ordered Ge₀.₅Si₀.₅O₂ [Cmmm], -3% biaxial (001) strain at constant perpendicular cell length; PBEsol+D3; calculated lowest direct bandgap: 3.958 eV
CSiTaV [P-3m1]; DFT-PBEsol; bulk modulus B: 224 GPa
In2O3 [R-3], +2.25% shear strain between [11-20] and [1-100]; DD-r2SCANH; calculated band gap: 3.7 eV; vs measured: unstrained In2O3 (Ia-3): band gap 2.95 eV (ceramic, diffuse reflectance)
BaYNO [P4/mmm]; SevenNet-0 (machine-learned potential) (remark: without LO-TO splitting); highest Γ-point phonon frequency: 347 1/cm
Au₄PdSn [C2/m], (010) biaxial strain, ε = +0.75%; SevenNet-l3i5 (machine-learned potential); volume: 19 Å3/atom
AgCl₄Cu₃ [I-42m], (001) biaxial strain, ε = -0.8%; hybrid DFT (HSE06); calculated band gap: 2.2 eV
Ag₂Cl₆Hf [R-3]; DFT-PBEsol; lowest zone-centre optic mode frequency (negative when imaginary): 34.90 1/cm; mean clamped-ion dielectric constant: 4.181; static refractive index n(0) averaged over directions: 2.045; birefringence n∥ − n⊥ relative to the optic axis: 0.059
CdCl₆Na₂Sn [R3]; DFT-PBEsol; second-order elastic constant C13: 23.27 GPa; second-order elastic constant C33: 37.97 GPa; second-order elastic constant C44: 11.78 GPa; νH: 0.352; longitudinal sound velocity vl (polycrystalline): 3.616 km/s; transverse sound velocity vt of the polycrystalline aggregate: 1.726 km/s